compound, space group, system, method, remark, result, lab value
(101)-oriented Mg2Sc2Ir4B surface, I4/mmm, 14.0 Å film, r²SCAN, -, work function φ 4.1 eV, -
wolframite-type nickel molybdate, -, "Zn_{Ni}, 1 in 4", PBEsol, not the ground state, theoretical largest spacing between adjacent energy levels near the Fermi level 0.398 eV; theoretical electronic gap between occupied and empty levels 0.398 eV, "undoped NiMoO4 (P2/c): band gap 1.7 eV (polycrystal, 295 K, optical reflectance edge)"
InGa3Al4As8, Pm, "neutral As vacancy (site 6 of 8), 64-atom cell", DD-RSH-CAM, -, theoretical largest spacing between adjacent energy levels near the Fermi level 0.660 eV; cell spin magnetic moment 1 μB; max. atomic spin moment ms 0.120 μB, -
MgZr4N5, I4/m, "neutral Va_{Zr}, 30-atom cell", MS0, -, density of states N(E) averaged over approximately EF ± 0.4 eV 0.176 states/eV per atom, -
(10-10)-oriented Nb6FeAs2 surface, P-62m, 6.1 Å film, HSE06, -, work function φ 4.3 eV, -
VOF (vanadium(III) oxyfluoride), Pnma, "(100) face, 10.5 Å film", MACE-MPA-0 (machine-learned potential), -, surface energy σ 0.7 J/m², -
(110)-oriented Y3Ag2In surface, P4/mmm, 5.1 Å film, HSE03, doubtful: it includes the strain energy of another functional's geometry, surface energy σ 1.0 J/m², -
Zr4InGeN2, P-6m2, -, MACE-MPA-0 (machine-learned potential), -, G_Hill 67.76 GPa; polycrystalline Young's modulus (Hill) 176.0 GPa; elastic stiffness c11 233.2 GPa; elastic stiffness c12 100.6 GPa; elastic stiffness c13 109.5 GPa; elastic stiffness c33 206.0 GPa, -
Mg3ZnIn2, P4/mmm, "neutral In vacancy, 24-atom cell, from the pure elements", PET-OMAD-S (machine-learned potential), -, energy of formation 0.8 eV, -
SnPt2SSe5, P3m1, "neutral S vacancy, 36-atom cell, from the pure elements", HSE06+D3(BJ), doubtful: it includes the strain energy of another functional's geometry, energy of formation 2.5 eV, -
(10-10)-oriented Y3IrPd2Al3 surface, P-62m, 6.0 Å film, HSE06, -, theoretical band-gap energy 0.0 eV, -
(11-20)-oriented In2Ga2P3As surface, P3m1, 10.1 Å film, HSE06, -, electron affinity χ 3.6 eV, -
(10-10)-oriented MgFe2 surface, P6_3/mmc, 12.4 Å film, r²SCAN, -, average nearest-neighbor distance 2.580 Å; slab thickness d between the centres of the outermost atoms 11.36 Å; minimum nearest-neighbour distance 2.379 Å, -
AgHS, Aem2, -, rVV10, -, E_form -0.2 eV atom⁻¹, -
Sc2TaNbO8, Immm, -, AM05, -, average electron effective mass 0.90 m_e, -
Ga5AlN5P, Cm, -, MACE-MPA-0 (machine-learned potential), -, G_Hill 71.29 GPa; polycrystalline Young's modulus (Hill) 177.9 GPa; VRH Poisson's ratio 0.248; estimated Vickers hardness (empirical correlation) 10.76 GPa, -